r2SCAN predicts that Sr$_2$MgGa$_2$As$_4$ (C2/m) has a mean atomic volume of 24 Å3/atom.
HSE06 predicts that the (110) surface plane of NbIr$_8$ (I4/mmm) (5.8 Å thin film) (remark: doubtful: it includes the strain energy of another functional's geometry) has a specific surface energy of 3.1 J m-2.
PBEsol predicts that Mg$_5$PrY$_2$ (Fmmm) has a mean atomic volume of 26 Å3/atom.
OFR2 gives the (110) surface plane of Mg$_2$Sc$_3$Cu (P4/mmm) (9.2 Å thin film) a workfunction of 3.4 eV.
HSE06 predicts that a C$_\text{N}^{×}$ center in a sheet of CuC$_4$N$_2$H$_4$Cl$_2$ (supercell of 26 atoms) (remark: doubtful) has a calculated largest E$_g$ near the Fermi energy of 2.536 eV.
mBEEF gives Sb substituting for Se in Cu2ZnSnSe4 (I-42m) (1 in 16) (remark: doubtful: it includes the strain energy of another functional's geometry) an energy of substitution of 1.2 eV.
r2SCAN-L gives a Vac$_\text{O}^{×}$ center in RbH$_4$VO$_2$F$_4$ (C2/c) (24-atom simulation cell, with respect to the elemental phases) (remark: doubtful: it includes the strain energy of another functional's geometry) a formation energy of 3.8 eV.
PBEsol+DMFT gives a Ti$_\text{Y}^{×}$ center in YTiGe (I4/mmm) (supercell of 30 atoms) a largest local d moment surviving at long times in the paramagnet of 0.697 μ_B and a max. instantaneous d moment of 1.746 μ_B.
r2SCAN+D3(BJ)-ATM gives CaMgCu (P-62m) a density of states N(E) averaged over approximately E$_F$ ± 0.2 eV of 0.568 states/eV per atom.
HSE06 gives the (11-20) surface of HfPo (P63/mmc) (9.3 Å film) a density of states N(E) averaged over approximately E$_F$ ± 0.4 eV of 0.431 states/eV per atom.
r2SCAN+rVV10 predicts that a V$_\text{Sr}^{×}$ center in Sr$_2$CaZn$_9$ (C2/m) (supercell of 36 atoms) has a density of states N(E) averaged over approximately E$_F$ ± 0.4 eV of 0.440 states/eV per atom.
PBEsol gives a C$_\text{Si}^{×}$ center (site 11 of 11) in Ge$_4$Si$_{11}$C (Cm) (supercell of 32 atoms) an avg. 1NN radial relaxation around the defect (+ outward, − inward) of -0.323 Å and a largest host-atom relaxation distance of 0.347 Å.
r2SCAN predicts that V substituting for Ti in orthorhombic CaTiO3 (Pnma) (1 in 8) has a lattice constant a of 5.450 Å, a cell parameter along the b axis of 7.597 Å, a unit-cell parameter c of 5.363 Å, an average distance from the dopant site to its 6 nearest neighbors of 1.934 Å and a per-atom volume change ΔV/V$_0$ of -0.341 %.
HSE06 gives a Ca$_\text{i}^{×}$ center in CaRuO$_4$ (I4$_1$/amd) (supercell of 48 atoms) a largest host-atom relaxation distance of 0.385 Å.
r2SCAN gives Pt$_2$AuAg$_8$ (C2/m) a mean atomic volume of 17 Å3/atom.
optB88-vdW predicts that CsRb4CuSb2 (R-3m) has a mean atomic volume of 39 Å3/atom.
r2SCAN predicts that 2H-CuAlO2 (P63/mmc) has a lattice constant a of 2.843 Å and a unit-cell parameter c of 11.31 Å. Experiment gives it a = 2.863, c = 11.314 Å.
HSE06 gives a V$_\text{Ti}^{×}$ center (site 4 of 4) in Ti$_6$InBi (Amm2) (supercell of 32 atoms) (remark: doubtful: the average over energy may be far from the value at the Fermi level itself, and can even change the other way) a density of states N(E) averaged over approximately E$_F$ ± 0.4 eV of 0.783 states/eV per atom.
PBEsol gives a Re$_\text{Si}$ center in NiSi$_2$ (Fm$\bar{3}$m) (1 in every 32 substituted) (remark: doubtful) an energy of substitution of 1.0 eV.
r2SCAN gives the (010) surface of La2PdCu (Amm2) (7.9 Å film) an average nearest-neighbour interatomic distance of 2.834 Å, a film thickness (nucleus to nucleus) of 5.925 Å and a shortest nearest-neighbor distance of 2.712 Å.
GAM predicts that double perovskite Ca$_2$FeSbO$_6$ (remark: not the ground state) has a maximum site-projected spin moment of 4.027 μ_B.
r2SCAN gives the (10$\bar{1}$0) surface plane of MoPt$_5$ (P$\bar{6}$2m) (8.3 Å thin film) a density of states N(E) averaged over approximately E$_F$ ± 0.2 eV of 1.150 states/eV per atom.
PBEsol gives NbRhP (Pnma) a density of states N(E) averaged over approximately E$_F$ ± 0.4 eV of 0.633 states/eV per atom.
N12 predicts that a (001) thin film of Cr$_2$Rh$_5$ (approximately 10 Å in thickness, {11-23}-oriented in the parent hexagonal frame, iridium in place of the outermost rhodium) has a workfunction of 4.4 eV.